Computed values

crystal; space group; case; functional; result; measured
InCl3; P63/mcm; -; r2SCAN+rVV10; "ρ 3.36 g/cm^3; energy above the lowest-energy combination of other phases 74 meV atom⁻¹; cohesive energy per atom 3.03 eV/atom"; InCl3 (C2/m): density = 3.46 g/cm³ (298 K), cohesive energy = 2.92 eV per atom (heats of formation)
W2ReOs4SiB2; P4/mbm; -; r2SCAN meta-GGA; V/N 12 Å3/atom; -
BiBr; C2/m; -; HSE06 hybrid DFT; "theoretical direct band gap 0.87 eV; theoretical band-gap energy (incl. SOC) 0.12 eV"; -
ThCoSn; P-62m; -; r2SCAN meta-GGA; r2SCAN square-wire resistivity ρ (w = 8 nm, T = 300 K) 56.7 μΩ·cm; -
Ge3Se2Br2; P21; -; r2SCAN meta-GGA; "ρ 4.38 g/cm^3; energy above the lowest-energy combination of other phases 53 meV atom⁻¹; cohesive energy per atom 3.10 eV/atom"; -
alumotantite (aluminum orthotantalate); -; temperature: 300; Boltzmann equation in r2SCAN; "orientationally averaged κ_lat at 300 K from r2SCAN 11.1 W/m-K; minimum over directions of the lattice thermal conductivity κl at 300 K from r2SCAN Boltzmann transport 6.80 W/m-K; ratio of κL in the most conductive direction to that in the least conductive at 300 K (Boltzmann transport, r²SCAN) 2.04; r2SCAN BTE mode-averaged phonon linewidth normalized by frequency at 300 K 1.2 %; off-diagonal share of the lattice thermal conductivity at 300 K from r2SCAN Boltzmann transport 6 %"; AlTaO4 (C2/m): thermal conductivity = 3.9 W/(m K) (polycrystal, 94.5% dense, 298 K, laser flash with DSC heat capacity)
SrNi2Si2; I4/mmm; -; r2SCAN meta-GGA; V/N 17 Å3/atom; -
CaAcN3; Cm; -; DFT (PBEsol); net magnetization 0.0 μB/atom; -
PtCuBe; Cmcm; -; anisotropic Eliashberg theory in r2SCAN; r2SCAN superconducting critical temperature from the anisotropic Eliashberg equations 0.0 K; -
CdGeO3 ilmenite; R-3; carriers: electrons; PBEsol, with HSE06's band energies; "acoustic-phonon resistivity share ρac/ρ for electrons (nearest 5%) 0.0 %; electron density-of-states effective mass (HSE06) 0.24 m0"; -
CaSnAs; P4/nmm; -; DFT (PBEsol); theoretical band gap 0.0 eV; -
ZnGa2HfN4; I-42m; temperature: 300; Boltzmann equation in PET-MAD, on a structure that the potential relaxed and DFT didn't; "average κL at 300 K (MLIP, BTE) 51.11 W/m-K; MLIP-BTE lattice thermal conductivity κL in the best-conducting direction at 300 K 52.42 W/m-K; phonon thermal conductivity κph in the direction where it is lowest, from the Boltzmann equation with an ML potential at 300 K 48.48 W/m-K; lattice thermal conductivity anisotropy ratio κ_max/κ_min at 300 K (BTE, machine-learned potential) 1.08; average isotopically pure lattice thermal conductivity at 300 K (BTE, machine-learning potential) 56.37 W/m-K; average phonon broadening relative to mode frequency at 300 K from the BTE with a machine-learning force field 0.3 %"; -
RbCaIrH6; F-43m; -; r2SCAN meta-GGA; low-frequency dielectric constant 13; -
BaTl2In2; I4/mmm; -; r2SCAN, from the optical spectrum; free-carrier plasma energy 4.03 eV; -
ScAcO3; Imma; -; an independent-particle absorption spectrum (r2SCAN, shifted to HSE06's gap); "absorption onset (α = 1 μm⁻¹) 6.00 eV; high-frequency dielectric constant ε∞ in the independent-particle approximation 4.19; variation of the optical absorption onset with polarisation 0.09 eV; absorption coefficient at 589 nm 0.00 per μm; birefringence (λ = 589 nm) 0.031; theoretical absorption onset relative to the band gap 0.28 eV"; -
LiMnS2; P4/mmm; -; r2SCAN meta-GGA; net magnetization 1.0 μB/atom; -
BaGaSi; P-6m2; -; rev-vdW-DF2; "ρ 4.91 g/cm^3; electronic density of states at the Fermi level N(EF) 0.46 per eV per atom"; -
BiGaO3; R3c; -; r2SCAN meta-GGA; "high-frequency relative permittivity 5.52; lowest optical phonon frequency at Γ 81 1/cm; ω_max(Γ) with LO–TO splitting 690 1/cm"; -
NaMgPO4; I-4; -; r2SCAN+rVV10; "ρ 2.50 g/cm^3; energy above the lowest-energy combination of other phases 100 meV atom⁻¹; cohesive energy per atom 5.20 eV/atom"; -
Tc2AlSi2; I4/mmm; -; DFT (PBE); V/N 13 Å3/atom; -
Mg2PtZn; Fm-3m; -; r2SCAN+rVV10; "ρ 8.06 g/cm^3; energy above the lowest-energy combination of other phases 65 meV atom⁻¹; cohesive energy per atom 3.38 eV/atom; electronic density of states at the Fermi level N(EF) 0.27 per eV per atom"; -
perite (PbBiO2Cl); -; -; r2SCAN, of the electrons alone, at long wavelengths; "refractive index 2.282; linear birefringence 0.121"; -
calcium dichloride; R-3m; -; r2SCAN+rVV10; formation energy from the elements -2.8 eV/atom; CaCl2 (Pnnm): formation enthalpy = -795.1 kJ/mol (298 K, Kubaschewski thermochemical tables)
ThGeTe4; Cmc21; -; HSE06+D3; "theoretical direct band gap 1.09 eV; ρ 7.32 g/cm^3; energy above the lowest-energy combination of other phases 43 meV atom⁻¹"; -